Li₃NbO₄ [P2/c] was studied in r²SCAN, where its net magnetization equals 0.0 μB/atom.

Li₃VO₄ [Pmn2₁] was studied in HSE06, where its calculated minimum direct energy gap equals 5.81 eV. In the lab, Li3VO4 (Pmn21) shows an optical gap of 3.87 eV (single crystal, UV-visible transmission edge).

Within r²SCAN, a (111) slab of Mg₃B₂N₄ [Ccce] is found to have an ionisation energy of 5.1 eV.

Ti₃Zn₂O [P4₁32] was studied in r²SCAN, where its shear modulus μ equals 101 GPa and its E equals 248 GPa.